Computed values

According to PBEsol+D3(BJ), Ag₂HgSiSe₄ (Pmn2₁) (remark: doubtful: it includes the strain energy of another functional's geometry) has an enthalpy of formation of -0.12 eV per atom.
At the HSE06 level, Ge_As (next to 2 Al and 2 B) in Al₃B₂As₅ (Cm) (substituted fraction x = 1/25) shows a calculated widest gap in the density of states around EF of 1.166 eV and a calculated gap between the highest occupied and lowest unoccupied levels of 0.000 eV.
According to MS1, A15 V₃Ir has a density of states within about 0.4 eV of the Fermi energy of 0.668 states/eV per atom.
At the LDA level, nickel chloride (NiCl₂) (P6₃mc) shows a magnetization M of 0.67 μB per atom.
At the optPBE-vdW level, Cr4NiGaS8 (F-43m) shows a density of states within about 0.4 eV of the Fermi energy of 0.432 states/eV per atom, a spin polarisation of the electronic states near the Fermi level of 61.60 % and a largest local magnetic moment (spin contribution) of 2.706 μ_B.
According to r²SCAN, Ti_Zr in zirconium molybdenum boride Zr₂MoB₆ (P6/mmm) (substituted fraction x = 1/12) has a density of states within about 0.4 eV of the Fermi energy of 0.360 states/eV per atom and a largest local magnetic moment (spin contribution) of 0.000 μ_B.
At the r2SCAN+rVV10 level, the scandium rhodium cobalt germanide Sc₃RhCo₂Ge₃ (Amm2) shows an enthalpy of formation of -0.80 eV per atom.
At the HSE12 level, the (001) face of strontium copper indium selenide SrCuInSe₃ (P2₁/m) (17.0 Å thin film) shows an ionization potential (IP) of 5.74 eV.
According to r²SCAN, a (0001) film of Mg2Sc3Pd4 (about 9 Å thick (on the ordered crystal's own axes), with Zr for the outermost Sc) has a density of states within about 0.2 eV of the Fermi energy of 0.857 states/eV per atom.
According to optB88-vdW, the (100) face of Sr₂TeH₂ (I4/mmm) (8.2 Å thin film) has an electron affinity of 0.95 eV.
At the PET-OMat-S (machine-learned potential) level, Mo5Cr3N8 (P3m1) shows a bulk modulus B of 298 GPa.
According to TASK, neutral V_S (5-fold site) in Sr₂SiS₄ (Ama2) (cell size N_atoms = 28) has a calculated widest gap in the density of states around EF of 3.345 eV and a calculated gap between the highest occupied and lowest unoccupied levels of 3.345 eV. As measured, Sr2SiS4 (P21/m) has an optical gap of 4.35 eV (roughly, the onset of absorption, at an unstated temperature, by diffuse reflectance, on a powder).
At the r²SCAN level, Ti3MoC4 (I4/mmm) shows an enthalpy of formation of -0.84 eV per atom.
According to MACE-MPA-0 (machine-learned potential), neutral Vac_Pd (site 1 of 5) in VPd₁₄Ga intermetallic (P4/mmm) (32-atom host supercell, chemical potentials taken from the elemental phases) has an E_form of 1.19 eV.
At the PBEsol level, the (010) face of YB₂C (Pbam) (10.2 Å thin film) shows a calculated energy band gap of 0.00 eV.
According to r²SCAN, Ni7Ru (P-6m2) has an enthalpy of formation of 0.08 eV per atom.
According to r2SCAN+D3(BJ), the (10-10) surface of PtAs (P63/mmc) (6.7 Å film) has a work function of 5.04 eV.
At the PBEsol level, the (110) face of IrNiCu₄ intermetallic (P4/mmm) (9.2 Å thin film) shows a density of states within about 0.2 eV of the Fermi energy of 1.084 states/eV per atom.
According to vdW-DF-C09, LaSi₂TaO₈ (I4̄) has a calculated widest gap in the density of states around EF of 3.092 eV and a calculated gap between the highest occupied and lowest unoccupied levels of 3.092 eV.
At the HSEsol level, a slab model of the (112̄0) surface of scandium indium sulfide ScInS₂ (around 7 Å in thickness, indices relative to the ordered structure's axes, outermost S exchanged for Te) shows an electron affinity of 3.67 eV.
According to HSE06, a neutral Ru vacancy (next to 2 Al and 6 Ti) in Ti2Ru3RhAl2 (Pmm2) (32-atom cell) has a density of states within about 0.4 eV of the Fermi energy of 0.284 states/eV per atom.
At the HISS level, Ca_Hf in o-hafnium oxide (Pca2₁) (substituted fraction x = 1/8) shows a calculated widest gap in the density of states around EF of 3.787 eV, a calculated gap between the highest occupied and lowest unoccupied levels of 2.633 eV, a net magnetic moment of the simulation cell (spin only) of 2 μ_B and a largest local magnetic moment (spin contribution) of 0.800 μ_B. When undoped HfO2 (monoclinic, P21/c) is measured, the band gap is 5.8 eV.
According to r²SCAN, the (100) surface of TlNbOF4 (C2) (13.9 Å film) has an ionization potential (IP) of 8.22 eV.
According to PBEsol, MgAgLa₄HgSn (Pmmm) has a density of states within about 0.4 eV of the Fermi energy of 0.986 states/eV per atom, a Hill-averaged shear modulus GH of 18.31 GPa, a Hill-averaged Young's modulus of 48.87 GPa, a max. Γ phonon freq. (computed cell) of 199.2 cm^-1, a Poisson's ratio (Hill) of 0.335 and a longitudinal sound speed in the polycrystalline material of 3.165 km s⁻¹.
At the HSE06 level, Cd2Hg4Se3S3 (P1) shows a calculated energy band gap of 0.65 eV.
According to PBEsol+DMFT, CrPtPd₆ intermetallic (P4/mmm) has a maximum PM-phase persistent d-shell moment of 4.222 μ_B and a highest instantaneous on-site magnetic moment of the d electrons of 4.329 μ_B.
According to PBEsol, Mg_Ta in tantalum vanadium oxide Ta₂VO₆ (P4₂/mnm) (substituted fraction x = 1/8) (remark: not the ground state) has a calculated gap between the highest occupied and lowest unoccupied levels of 0.000 eV.
At the EAM (force field) level, Co₃Cu₂Al₂ intermetallic (R3m) shows an elastic stiffness c44 of 33.59 GPa, a Poisson's ratio (Hill) of 0.325, a longitudinal sound speed in the polycrystalline material of 4.532 km s⁻¹, a shear sound speed (polycrystalline) of 2.306 km s⁻¹ and a ΘD (elastic) of 329.5 K.
According to r2SCAN+D3(BJ), Te_Cl (site 6 of 6) in AlICl₆ (P2₁) (substituted fraction x = 1/24) has a net magnetic moment of the simulation cell (spin only) of 1 μ_B and a largest local magnetic moment (spin contribution) of 0.490 μ_B.
At the HSE06 level, Ta substituting for W in Rb3NaW2O8 (P-3m1) (1 in 6) shows a calculated widest gap in the density of states around EF of 5.046 eV, a calculated gap between the highest occupied and lowest unoccupied levels of 1.123 eV, a net magnetic moment of the simulation cell (spin only) of 1 μ_B and a largest local magnetic moment (spin contribution) of 0.546 μ_B.
At the BEEF-vdW level, Cd₃Zn₃Te₂S₂Se₂ (Cm) shows a mean atomic volume of 27.9 A^3/atom.
According to PBEsol, Ti₅C₄O (Immm) has an enthalpy of formation of -1.34 eV per atom.